Ga3AlNAs3 in Pm, +1% biaxial strain in the (001) plane, other dimensions held by GFN1-xTB (tight binding) => minimum optical phonon frequency ω_min at the Γ point (imaginary modes negative) 43.90 cm-1
AlGa2NAs2 in Imm2, +0.75% uniaxial strain along [100] by PBEsol => volume per atom 18.0 A^3/atom
Na1 Rb1 S1 in P4_2/mmc by PET-OMAD-S (machine-learned potential) => formation energy per atom -0.94 eV atom⁻¹
Mo1 N4 Nb1 Ti2 in P-6m2 by rev-vdW-DF2 => near-Fermi-level density of states (DOS, window half-width ≈ 0.2 eV) 0.659 states/eV per atom
La2CoNiO6 in R-3, +1.2% shear strain between [11-20] and [1-100] by r²SCAN => net magnetic moment μ 0.30 μB/atom
Ag1 Si3 Sr1 in I4mm by mBEEF => formation energy per atom -0.13 eV atom⁻¹
Pt1 Rh1 Ru1 V1 in Pmmm by r2SCAN-L => near-Fermi-level density of states (DOS, window half-width ≈ 0.2 eV) 0.621 states/eV per atom, mean carrier speed at the Fermi energy 4.539 10⁵ m/s
Al1 Au1 Zr1 in P6_3/mmc, -1.5% uniaxial strain along [11-20] by HSEsol (remark: without LO-TO splitting) => highest optical phonon frequency at Γ 356 cm-1
Ca4 Ir1 La4 Ru1 in I4/mmm, +0.5% biaxial strain in the (001) plane by r2SCAN+SOC => computed band gap 0.00 eV
B2 Mo1 W2 in P4/mbm by SevenNet-0 (machine-learned potential) => volume per atom 11.6 A^3/atom
F2 K1 in R-3m by LDA => computed band gap 1.70 eV
AgAuS in P21/m, +2% biaxial strain in the (100) plane, other dimensions held by LDA => computed band gap 0.31 eV
Co4 Ni1 Pt1 in P6/mmm by r²SCAN => lattice parameter along the a axis 4.045 angstrom, c-axis length 4.983 angstrom, density 11.51 g/cc, mean nearest-neighbour distance 2.387 angstrom, d_min(Co–first shell) 2.335 angstrom, largest Co–ligand distance in the first coordination shell 2.670 angstrom
Co2 Hf1 Si2 in I4/mmm, at 4 GPa by PBEsol => single-crystal elastic constant C33 383.0 GPa, single-crystal elastic constant C44 128.3 GPa, ν (Hill average) 0.271, longitudinal wave speed c_L in a polycrystal 6.475 km/s, aggregate shear-wave velocity V_S 3.630 km/s, Debye temperature derived from elastic moduli 515.2 K
ordered In0.25Al0.75 in Cmmm by r²SCAN => density 4.388 g/cc, mean nearest-neighbour distance 2.914 angstrom, lattice parameter along the a axis 5.938 angstrom, b lattice parameter 8.563 angstrom, c-axis length 2.914 angstrom, average nearest-neighbor distance at the 12-coordinate In site 2.970 angstrom
Pd8 Te1 in I4/mmm, -1% uniaxial strain along [001] by PET-OMat-S (machine-learned potential) (remark: without LO-TO splitting) => highest optical phonon frequency at Γ 178 cm-1
H4 S2 Se1 Te1 Y4 in C2/m by SCAN => computed band gap 2.29 eV
Ni4SnSiO8 in F-43m, at 4 GPa by HSE06 => minimum optical phonon frequency ω_min at the Γ point (imaginary modes negative) 153.4 cm-1
Ba1 Ga1 Ni1 Pd1 in R3m by PBEsol => volume per atom 21.7 A^3/atom
Ca1 Cu1 F6 in R-3 by WC => spin polarization near E_F 99.92 %, maximum site-projected spin moment 0.467 μ_B
Ba1 Pt1 Zn1 in P6_3/mmc, +2% uniaxial strain along [11-20] by r²SCAN => near-Fermi-level density of states (DOS, window half-width ≈ 0.2 eV) 0.412 states/eV per atom, energy relative to the unstrained structure 1.447 meV per atom, uniaxial stress (tension positive) 0.989 GPa
Ag1 Br4 Fr2 I2 Lu1 in I4/mmm by r2SCAN+SOC => electron effective mass m* 0.27 m0
rutile-type calcium chloride by r²SCAN => volume per atom 28.5 A^3/atom; vs lab value: CaCl2 (Pnnm): volume 28.09 Å³/atom (diffraction)
Mo4 N6 V1 Zr1 in R3 by PET-OMat-S (machine-learned potential) => volume per atom 10.1 A^3/atom